Computed values

## Ca4PS2Cl (I4/mmm, #139)
OFR2 results
volume: 23.1 Å³ per atom

## MgLaAgPb2 (I-4m2, #119)
r2SCAN-L results
volume: 27.4 Å³ per atom

## Ga2TeSe (P-6m2, #187)
rev-vdW-DF2 results
volume: 27.9 Å³ per atom

## Zr5Ni3 (P4/mmm)
r2SCAN results
volume: 18.0 Å³ per atom

## Zr3SiP (Cmcm, #63)
PBEsol results
volume: 19.2 Å³ per atom

## SrMgAg5 (I-4m2, #119), +1% equibiaxial strain in (001)
PET-MAD-S 1.6 (machine-learned potential) results
volume: 21.1 Å³ per atom

## MnFe5CoGe (P2/m, #10), +2% equibiaxial strain in (100)
SevenNet-0 (machine-learned potential) results
volume: 12.0 Å³ per atom

## Ti2VPd12 (I4/m, #87)
r2SCAN results
volume: 14.9 Å³ per atom

## Y2In2SeS5 (Cm, #8)
r2SCAN+D3(BJ) results
volume: 25.8 Å³ per atom

## Ba2CoZnN (P4/mmm, #123)
r2SCAN+rVV10 results
volume: 23.2 Å³ per atom

## Nb6FePd (Pm-3, #200)
HSE06 results
volume: 16.5 Å³ per atom

## monoclinic niobium(IV) telluride (C2/m, #12)
r2SCAN+D3(BJ) results
volume: 26.3 Å³ per atom
expt.: volume = 26.20 Å³/atom (diffraction)

## Sc5SeP4 (R-3m)
r2SCAN+rVV10 results
volume: 19.0 Å³ per atom

## La2BiTe (Cmme, #67)
PET-OMat-S (machine-learned potential) results
volume: 35.5 Å³ per atom

## TeSO4 (C2/c)
r2SCAN+D3(BJ) results
volume: 18.6 Å³ per atom

## Zn4As3P5 (P1, #1)
r2SCAN results
volume: 21.0 Å³ per atom

## gamma-manganese(IV) oxide (C2/m, #12)
HSE06 results
remark: not the ground state
volume: 9.6 Å³ per atom
expt.: volume = 9.73 Å³/atom (diffraction)

## Ta11NbCr4 (Pm-3m, #221), -1% strain applied along the [111] axis
PBEsol results
volume: 16.0 Å³ per atom

## BaLuP2O8 (P-3m1), +1% biaxial strain in the (0001) plane
PBEsol results
volume: 15.7 Å³ per atom

## BaCu2O2 (I41/amd, #141), +3% equibiaxial strain in (001)
PBEsol results
volume: 16.7 Å³ per atom
expt.: unstrained BaCu2O2 (I41/amd): volume = 16.48 Å³/atom (diffraction)

## CoNi4Cu4In3 (P3m1, #156), at 3 gigapascals
HISS results
remark: doubtful
volume: 13.2 Å³ per atom

## ZnGaSnAs3 (Imm2)
LDA results
volume: 24.2 Å³ per atom

## Ba2AcLaO4I2 (Pm), Amm2 order with 76% unlike pairs
PBEsol results
volume: 25.9 Å³ per atom

## HfZr2Ni4Ge4 (Immm, #71), +1% strain applied along the [100] axis
r2SCAN results
volume: 14.9 Å³ per atom

## Sr2CaRhS6 (P21/c)
r2SCAN results
volume: 22.6 Å³ per atom

## HgCd2S2Se (I4mm, #107)
r2SCAN results
volume: 21.5 Å³ per atom

## MgCdSSe (R3m, #160), +1.5% strain applied along the [0001] axis
r2SCAN results
volume: 25.9 Å³ per atom

## GaBiN (R-3m)
rev-vdW-DF2 results
volume: 19.1 Å³ per atom

## Pb3Mg2S5 (I4/mmm, #139)
HSE06 results
volume: 23.5 Å³ per atom

## HfSnO4 (P-4m2), at 12 GPa
MS2 results
volume: 10.6 Å³ per atom

## Li4Sr4Bi3Sb (I4mm, #107)
r2SCAN results
volume: 29.0 Å³ per atom

## Hf3SiC (Cmcm, #63), -1.6% equibiaxial strain in (001)
r2SCAN results
volume: 16.0 Å³ per atom